Calculated properties

When K2Ca2BiAs in P4mm is calculated with hybrid DFT (HSE06), the theoretical minimum direct band gap is 1.677 eV. We ran hybrid DFT (HSE06) on La2Rh3Ge in R-3m ((0001) plane strained biaxially by -4.5%) and found that its theoretical E_gap is 0.00 eV. When Y2InCu3O6 in C2/m (at 8 gigapascals) is calculated with DFT (PBEsol), the lowest ω_opt(Γ) (< 0 if imaginary) is -65.08 cm-1, the relative permittivity ε_r (electronic contribution, averaged over directions) is 5.321 and the n_avg (long-wavelength limit, mean over directions) is 2.307. We ran TASK on KCaP in P-62m (remark: doubtful) and found that its hole eff. mass (directional harmonic avg.) is 1.831 mₑ. When ordered Cs0.5K0.5HI2 in I422 is calculated with DFT (r2SCAN), the V/N is 39.5 Å³ per atom. When BaNiPF in P4/nmm is calculated with DFT (r2SCAN), the formation enthalpy is -2.10 eV per atom. When HfSnSe2Te2 in P-3m1 (-3.6% uniaxial deformation along [0001], cell otherwise fixed) is calculated with r2SCAN+D3(BJ), the mean density of states in a window of roughly ±0.2 eV centred on E_F is 0.138 states/eV per atom, the strain energy E_s is 4.507 meV/atom and the σ (uniaxial, tension positive) is -1.526 GPa. We ran PET-OMat-S (machine-learned potential) on CaYAu2Ge2 in P-3m1 and found that its lowest ω_opt(Γ) (< 0 if imaginary) is -30.10 cm-1. When RbKLiP in P6_3mc is calculated with HISS (remark: doubtful: it relaxed to a cell whose proportions differ from the given one's by over 8%), the electron band mass is 0.24 mₑ. When B5P3AsSb in R3m is calculated with DFT (PBEsol), the bulk modulus B_0 is 144 GPa. When SnGeSiO6 in P312 ((0001) plane strained biaxially by -1.5%) is calculated with optB88-vdW, the V/N is 9.8 Å³ per atom. When RbCdYBr5Cl in P1 is calculated with DFT (PBEsol), the lowest ω_opt(Γ) (< 0 if imaginary) is 29.30 cm-1, the relative permittivity ε_r (electronic contribution, averaged over directions) is 3.116 and the n_avg (long-wavelength limit, mean over directions) is 1.765. We ran DFT (r2SCAN) on TiCoGe in P-62m (remark: doubtful: the cells may be in different spin or electronic states, so their differences needn't come from the stated change) and found that its mean density of states in a window of roughly ±0.2 eV centred on E_F is 0.593 states/eV per atom, its near-E_F spin polarization is 11.25 % and its maximum site-projected spin moment is 0.671 μ_B. When CaZn3SeTe3 in R3m (at 4 gigapascals) is calculated with DFT (PBEsol), the theoretical minimum direct band gap is 1.552 eV. We ran DFT (PBEsol) on Sc3VRu4 in P4/mmm and found that its formation enthalpy is -0.47 eV per atom. When FeIr7 in Fm-3m (at 15 gigapascals) is calculated with hybrid DFT (HSE06) (remark: not the ground state), the V/N is 13.4 Å³ per atom. We ran DFT (r2SCAN) on magnesium boron nitride (Mg3BN3) in P4/mmm (uniaxially strained by +1.2% along [110]) and found that its V/N is 10.7 Å³ per atom. In experiments on unstrained Mg3BN3 (P63/mmc), the volume is 12.46 Å³/atom (diffraction). We ran DFT (PBEsol) on ordered Sn0.6Si0.4 in Imm2 and found that its V/N is 28.3 Å³ per atom. We ran DFT (r2SCAN) on SbInO3 in R3c (remark: doubtful) and found that its static k value is 9.1. When ordered Mg0.2Zn0.8S in I-4 is calculated with r2SCAN+D4, the electron band mass is 0.21 mₑ. When GaAl2PBi2 in Imm2 is calculated with DFT (PBEsol), the formation enthalpy is -0.04 eV per atom. When MnNi2CuN in P4/mmm is calculated with MACE-MPA-0 (machine-learned potential) (remark: not the ground state), the arithmetic mean of the Voigt and Reuss shear moduli is 82.34 GPa, the VRH-averaged elastic modulus E is 213.3 GPa, the C11 is 313.5 GPa, the C12 is 127.9 GPa, the C13 is 97.90 GPa and the C33 is 293.1 GPa. We ran DFT (r2SCAN) on Ga5AlP4Sb2 in Pmm2 ((001) plane strained biaxially by +1.5%) (remark: without LO-TO splitting) and found that its ω_max(Γ) is 403 cm-1. We ran vdW-DF2 on PbRuTeO6 in P312 and found that its V/N is 15.4 Å³ per atom. We ran hybrid DFT (HSE06) on MgAuZn2Se4 in I-42m ((001) plane strained biaxially by -1.2%) and found that its lowest ω_opt(Γ) (< 0 if imaginary) is 38.19 cm-1. We ran DFT (PBEsol) on Rh2Co3Ni in C2/m (uniaxially strained by -1% along [001]) and found that its V/N is 11.6 Å³ per atom. When Rb2SnCl4Br2 in I4/mmm is calculated with DFT (r2SCAN) (remark: doubtful), the hole eff. mass (directional harmonic avg.) is 1.334 mₑ. When ordered Sn0.5Ge0.5 in Pmm2 is calculated with DFT (r2SCAN), the unit-cell edge length a is 4.327 Å, the lattice constant b is 4.336 Å, the lattice parameter c is 12.30 Å, the mass density is 5.508 g/cm^3 and the avg. NN distance r_NN is 2.626 Å. When BaAlAu2Ga in I-4m2 is calculated with HSE12, the mean density of states in a window of roughly ±0.2 eV centred on E_F is 0.416 states/eV per atom. When ordered Zn0.25Hg0.75Te in P-43m is calculated with AM05, the formation enthalpy is -0.23 eV per atom. When Mn2IrGe in P4/mmm is calculated with MS-B86bl, the V/N is 13.7 Å³ per atom. When HfSi2O6 in Cm is calculated with DFT (PBEsol), the V/N is 9.7 Å³ per atom.